First-principles data

Compound; Space group; System; Theory; Remark; Result; observed
orthorhombic Ir4RuCr4; Imm2, #44; -; mBEEF; -; theoretical band gap 0.00 eV; -
Sc3IrRhPb; I4/mmm; I4/mmm order with 80% unlike pairs; PBEsol; -; formation energy -0.80 eV per atom; -
V8W; I4/mmm; -; PET-OMAD-S (machine-learned potential); -; "shear modulus (Hill average) 16.83 GPa; Young's modulus (Hill average) 48.94 GPa; elastic constant C11 236.2 GPa; elastic constant C12 146.0 GPa; elastic constant C13 144.0 GPa; elastic constant C33 242.3 GPa"; -
orthorhombic Ru3Al2NiPt4; Amm2, #38; -; HSE06; -; density of states within about 0.2 eV of the Fermi level 0.657 states/eV per atom; -
trigonal Nb2C (diniobium carbide); P-3m1, #164; (10-10) plane strained biaxially by +1.5%; LAK; -; theoretical band gap 0.00 eV; unstrained NbC0.5 (alloy, orthorhombic): band gap = 0 eV (a metal, no gap)
hexagonal Co5Zr; P6/mmm, #191; -; HSEsol; doubtful: the run may have ended in a false, metastable or unconverged electronic or spin state; lowest optical phonon at the zone centre (negative if imaginary) -560.9 cm⁻¹; -
tetragonal PuSe2 (plutonium diselenide); P4/nmm, #129; (001) plane strained biaxially by +1%; PBEsol; -; strain normal to the (001) plane -0.656 %; -
Fe5PtCoNi3; P4mm; -1.6% biaxial strain in the (001) plane; PBEsol+DMFT; -; "largest lasting moment of a d shell in the paramagnet 2.200 μB; largest instantaneous moment of a d shell 2.568 μB"; -
trigonal BiSnAu; P3m1, #156; -; OFR2; -; formation energy -0.05 eV per atom; -
rhombohedral AgCr6Se8; R-3, #148; in the Mo6AgSe8 lattice; HSE06; -; theoretical band gap 0.00 eV; -
rhombohedral CuMgSSe; R3m, #160; -; SevenNet-0 (machine-learned potential); -; volume 22.2 Å³ per atom; -
monoclinic RuW3Ta4; C2/m, #12; -; BLYP; doubtful: it includes the strain energy of another functional's geometry; energy relative to the Pmmm order 0.722 meV/atom; -
HfZr2Se3Te3; P3m1; -; rev-vdW-DF2; -; theoretical band gap 0.00 eV; -
bismuth iridate pyrochlore; -; uniaxial strain ∥ [111]: -1.6%; PET-MAD-S 1.6 (machine-learned potential); -; volume 12.5 Å³ per atom; -
orthorhombic Al2NiCo; Pmma, #51; -; PBEsol; -; volume 11.5 Å³ per atom; -
triclinic ZnCd3MgS3Se2; P1, #1; P1 ordering, 45% unlike pairs; HSE06; -; volume 25.0 Å³ per atom; -
trigonal Pt5S8Se2; P-3m1, #164; at 1 GPa; HSE06+D3; -; theoretical band gap 0.75 eV; -
wurtzite BeO; P63mc; -; r2SCAN; -; volume 6.9 Å³ per atom; volume = 6.90 Å³/atom (diffraction)
tetragonal VLaSrO4; I4mm, #107; -; PBEsol; -; volume 13.1 Å³ per atom; -
tetragonal Zn2Pt2Co2ZrHf; P-4m2, #115; -; SevenNet-l3i5 (machine-learned potential); -; "shear modulus (Hill average) 17.14 GPa; Young's modulus (Hill average) 49.59 GPa; elastic constant C11 195.8 GPa; elastic constant C12 116.7 GPa; elastic constant C13 164.7 GPa; elastic constant C33 180.7 GPa"; -
rhombohedral AlGaInScSe6; R3, #146; -; DD-PBE0; -; theoretical band gap 1.63 eV; -
tetragonal Al8Hf; I4/mmm, #139; -; optB88-vdW; -; density of states within about 0.2 eV of the Fermi level 0.454 states/eV per atom; -
C2H6I5SeTa; Cmc21; -; HSE06+D3(BJ); -; theoretical band gap 1.98 eV; -
chalcopyrite silver gallium selenide; -; -; rSCAN; -; volume 24.8 Å³ per atom; volume = 24.42 Å³/atom (diffraction)